{"compound": "monoclinic cobalt diphosphide (CoP₂)", "space_group": "P2₁/c", "method": "PBEsol", "a-axis length [Å]": 5.475, "cell length b [Å]": 5.484, "lattice parameter c [Å]": 5.555, "unit cell parameter beta [°]": 114.55, "lab value": "a = 5.55, b = 5.54, c = 5.61 Å (powder, on the paper's own axes)"}
{"compound": "cubic cadmium oxide (CdO)", "space_group": "Fm3̄m", "method": "optB88-vdW", "a-axis length [Å]": 4.742, "lab value": "a = 4.69 Å (sodium chloride structure, 298 K)"}
{"compound": "tetragonal barium copper sulfur fluoride (BaCuSF)", "space_group": "P4/nmm", "method": "vdW-DF-cx", "a-axis length [Å]": 4.060, "lattice parameter c [Å]": 8.949, "lab value": "a = 4.123, c = 9.033 Å"}
{"compound": "PrScO3", "space_group": "Pnma", "method": "MS2", "a-axis length [Å]": 5.782, "cell length b [Å]": 8.046, "lattice parameter c [Å]": 5.596, "lab value": "a = 5.78, b = 8.024, c = 5.607 Å (orthorhombic perovskite, Pnma setting, powder X-ray diffraction, on the paper's own axes)"}
{"compound": "cubic As2 Cd4 I3", "space_group": "Pa3̄", "method": "HSE06+D3", "a-axis length [Å]": 12.881, "lab value": "a = 12.993 Å (single crystal, X-ray diffraction)"}
{"compound": "RbAg2SbS4", "space_group": "P3221", "method": "r2SCAN+rVV10", "a-axis length [Å]": 6.617, "lattice parameter c [Å]": 16.616, "lab value": "a = 6.63, c = 16.7 Å (diffraction)"}
{"compound": "AuCu3-type TmPt₃", "method": "revPBE+D3", "a-axis length [Å]": 4.020, "lab value": "a = 4.042 Å (ordered Cu3Au type)"}
{"compound": "orthorhombic ZnGeN2", "space_group": "Pna21", "method": "optB88-vdW", "a-axis length [Å]": 5.499, "cell length b [Å]": 6.478, "lattice parameter c [Å]": 5.243, "lab value": "a = 5.467, b = 6.446, c = 5.191 Å (powder XRD, on the paper's own axes)"}
{"compound": "C14 zirconium dialuminide", "space_group": "P6₃/mmc", "method": "rev-vdW-DF2", "a-axis length [Å]": 5.276, "lattice parameter c [Å]": 8.738, "lab value": "a = 5.282, c = 8.748 Å (Zn2Mg type)"}
{"compound": "alpha-sodium tetraborate", "method": "BEEF-vdW", "a-axis length [Å]": 6.609, "cell length b [Å]": 8.727, "lattice parameter c [Å]": 10.628, "interaxial angle alpha [°]": 93.28, "unit cell parameter beta [°]": 94.63, "unit-cell parameter γ [°]": 90.79}
{"compound": "CsCl-type cesium auride", "space_group": "Pm3̄m", "method": "r2SCAN+D4", "a-axis length [Å]": 4.243, "lab value": "a = 4.258 Å (293 K, diffraction)"}
{"compound": "tetragonal Ba2 Cl2 Cu3 O4", "space_group": "I4/mmm", "method": "HSE06", "a-axis length [Å]": 5.508, "lattice parameter c [Å]": 14.169, "lab value": "a = 5.514, c = 13.824 Å (polycrystal, 298 K, XRD Rietveld refinement)"}
{"compound": "L12 FePt3", "space_group": "Pm-3m", "method": "PBE+D3", "a-axis length [Å]": 3.865, "lab value": "a = 3.88 Å (L1_2)"}
{"compound": "monoclinic Ca2 H2 Mg5 O24 Si8", "space_group": "C2/m", "method": "PBE+D3", "a-axis length [Å]": 9.860, "cell length b [Å]": 18.086, "lattice parameter c [Å]": 5.294, "unit cell parameter beta [°]": 104.83}
{"compound": "cubic Ho1 Ni1 Sb1", "space_group": "F4̄3m", "method": "rev-vdW-DF2", "a-axis length [Å]": 6.289, "lab value": "a = 6.262 Å (powder)"}
{"compound": "α-yttrium trialuminide", "method": "PBEsol", "a-axis length [Å]": 6.205, "lattice parameter c [Å]": 4.599, "lab value": "a = 6.276, c = 4.582 Å (Ni3Sn type, single crystal, X-ray diffraction)"}
{"compound": "HoAu3", "space_group": "Pmmn", "method": "PBE0", "a-axis length [Å]": 5.003, "cell length b [Å]": 6.150, "lattice parameter c [Å]": 5.092, "lab value": "a = 4.966, b = 6.06, c = 5.086 Å (diffraction, on the paper's own axes)"}
{"compound": "TlTaS3", "space_group": "Pnma", "method": "BLYP", "a-axis length [Å]": 9.843, "cell length b [Å]": 3.605, "lattice parameter c [Å]": 15.376, "lab value": "a = 9.228, b = 3.503, c = 14.209 Å (diffraction, on the paper's own axes)"}
{"compound": "hetaerolite (zinc manganite)", "method": "PBE+U", "a-axis length [Å]": 5.789, "lattice parameter c [Å]": 9.458, "lab value": "a = 8.087 Å (spinel, face-centred spinel cell)"}
{"compound": "cubic B1 Li2 Pt3", "space_group": "P4₃32", "method": "r2SCAN0", "a-axis length [Å]": 6.755, "lab value": "a = 6.755 Å"}
{"compound": "tetragonal O5 S2 Sm2 Ti2", "space_group": "I4/mmm", "method": "B3LYP", "a-axis length [Å]": 3.830, "lattice parameter c [Å]": 23.525, "lab value": "a = 3.819, c = 22.964 Å (diffraction)"}
{"compound": "TaNi3", "space_group": "P21/m", "method": "PBEsol", "a-axis length [Å]": 4.487, "cell length b [Å]": 5.058, "lattice parameter c [Å]": 8.537, "unit cell parameter beta [°]": 100.84, "lab value": "a = 4.532, b = 5.125, c = 8.632 Å (quoted cell, on the paper's own axes)"}
{"compound": "orthorhombic Ga2 S5 Sn2", "space_group": "Pna2₁", "method": "PBE+D3", "a-axis length [Å]": 12.356, "cell length b [Å]": 6.211, "lattice parameter c [Å]": 10.808, "lab value": "a = 12.41, b = 6.22, c = 10.88 Å (diffraction, on the paper's own axes)"}
{"compound": "chalcopyrite zinc silicon phosphide", "space_group": "I4̄2d", "method": "r2SCANh", "a-axis length [Å]": 5.378, "lattice parameter c [Å]": 10.449, "lab value": "a = 5.4, c = 10.441 Å (chalcopyrite, 298 K)"}
{"compound": "monoclinic As2 K3 S8 Sm1", "space_group": "C2/c", "method": "r2SCAN-L", "a-axis length [Å]": 10.420, "cell length b [Å]": 18.955, "lattice parameter c [Å]": 8.848, "unit cell parameter beta [°]": 116.86}
{"compound": "rhombohedral barium orthovanadate (Ba₃V₂O₈)", "space_group": "R3̄m", "method": "HSE06+D3", "a-axis length [Å]": 5.720, "lattice parameter c [Å]": 21.093, "lab value": "a = 5.78, c = 21.34 Å (single crystal, 298 K)"}
{"compound": "cubic sodium (Na)", "space_group": "Im3̄m", "method": "r2SCAN0", "a-axis length [Å]": 4.234, "lab value": "a = 4.289 Å (bcc)"}
{"compound": "D022 VAl3", "space_group": "I4/mmm", "method": "AM05", "a-axis length [Å]": 3.738, "lattice parameter c [Å]": 8.242, "lab value": "a = 3.78, c = 8.322 Å (tetragonal)"}
{"compound": "CdCl2", "space_group": "R-3m", "method": "optB86b-vdW", "a-axis length [Å]": 3.842, "lattice parameter c [Å]": 17.514, "lab value": "a = 3.846 Å (CdCl2 type)"}
{"compound": "Ag3VO4", "space_group": "C2/c", "method": "LAK", "a-axis length [Å]": 10.752, "cell length b [Å]": 5.007, "lattice parameter c [Å]": 10.377, "unit cell parameter beta [°]": 117.11, "lab value": "a = 10.176, b = 4.978, c = 10.214 Å (single crystal, 100 K, single-crystal X-ray diffraction, on the paper's own axes)"}
{"compound": "CeRu4P12", "space_group": "Im-3", "method": "vdW-DF-cx", "a-axis length [Å]": 8.037, "lab value": "a = 8.038 Å (X-ray diffraction)"}
{"compound": "orthorhombic Be4 H2 O9 Si2", "space_group": "Cmc2₁", "method": "PBE", "a-axis length [Å]": 8.798, "cell length b [Å]": 15.452, "lattice parameter c [Å]": 4.618, "lab value": "a = 8.713, b = 15.268, c = 4.568 Å (diffraction, on the paper's own axes)"}